Task: estimate the LDA result for 2H-barium cobaltite.
Answer: net magnetization 0.20 μB/atom

Task: estimate the PBE result for a (0001) slab of cobalt (ca. 12 Å thick, outermost cobalt exchanged for palladium).
Answer: net magnetization 1.19 μB/atom

In experiments on CrSBr (Pmmn), the saturation moment per atom is 0.9167 μB (orthorhombic layered van der Waals, single crystal, in a saturating field, magnetization).
Q: What does rSCAN give for chromium sulfide bromide [Pmmn]?
A: The net magnetization is 1.00 μB/atom.

Task: estimate the r2SCAN result for the (010) surface of niobium manganese phosphide NbMnP [Pnma] (film 7.2 angstroms in thickness).
Answer: net magnetization 0.97 μB/atom

Q: What does PBE give for PdCo₅NiAgIn₄ [Pmm2]?
A: The net magnetization is 0.54 μB/atom.

Q: What does PBEsol give for the (100) surface of CoPtNi [P4/nmm] (5.3 Å film) (remark: doubtful)?
A: The net magnetization is 0.97 μB/atom.

Q: What does HSE06 give for the hafnium chromium nitride Hf₃CrN₄ [P4/mmm]?
A: The net magnetization is 0.40 μB/atom.

Task: estimate the PBEsol result for a sheet of MnFeSe2 [P-4m2] (4 layers).
Answer: net magnetization 0.73 μB/atom

Q: What does PBEsol give for the (001) surface of Fe3Co2 [I4/mmm] (21.1 Å film)?
A: The net magnetization is 2.32 μB/atom.

Q: What does AM05 give for the bismuth iron ruthenium oxide Bi₂FeRuO₆ [R3]?
A: The net magnetization is 0.40 μB/atom.

Q: What does PBEsol give for the (110) surface of CoCu2 [C2/m] (4.7 Å film)?
A: The net magnetization is 0.59 μB/atom.

Task: estimate the revPBE result for vanadium dioxide(R).
Answer: net magnetization 0.33 μB/atom

Q: What does PBEsol give for the (001) surface of CoCu5 [P2/m] (18.5 Å film)?
A: The net magnetization is 0.23 μB/atom.

Task: estimate the PBEsol result for the (010) surface of CoFe [Cmmm] (8.0 Å film).
Answer: net magnetization 2.21 μB/atom

As measured, CoPd (phase not stated) has a saturation moment per atom of 1.16 μB.
Task: estimate the LDA result for CoPd intermetallic [P3̄m1].
Answer: net magnetization 1.02 μB/atom

Task: estimate the PBE result for the (001) surface of Ir₂Co₃ intermetallic [Immm] (film 6.5 angstroms in thickness).
Answer: net magnetization 1.29 μB/atom

Task: estimate the PBEsol result for the (110) surface of D03 triiron silicide (film 3.9 angstroms in thickness).
Answer: net magnetization 1.62 μB/atom

Q: What does HSE06 give for MnS2 [Pa-3]?
A: The net magnetization is 0.33 μB/atom.

Task: estimate the PBEsol result for the (100) surface of ordered MnSi₀.₅Ge₀.₅ [P2₁] (film 9.1 angstroms in thickness).
Answer: net magnetization 0.80 μB/atom

Q: What does PBEsol give for the (112̄0) surface of CoNiCu intermetallic [P3m1] (film 3.7 angstroms in thickness)?
A: The net magnetization is 0.84 μB/atom.

Task: estimate the PBE result for spinel magnesium chromite (remark: not the ground state).
Answer: net magnetization 0.86 μB/atom

Task: estimate the LDA result for the (110) surface of MnFeCo2 [P4mm] (3.4 Å film).
Answer: net magnetization 2.35 μB/atom

Task: estimate the HSEsol result for the (112̄0) surface of Cr₂SbTe [P6̄m2] (film 6.0 angstroms in thickness).
Answer: net magnetization 1.77 μB/atom

Task: estimate the PBE result for the (100) surface of titanium vanadium oxide TiVO₄ [Cmmm] (film 6.5 angstroms in thickness).
Answer: net magnetization 0.17 μB/atom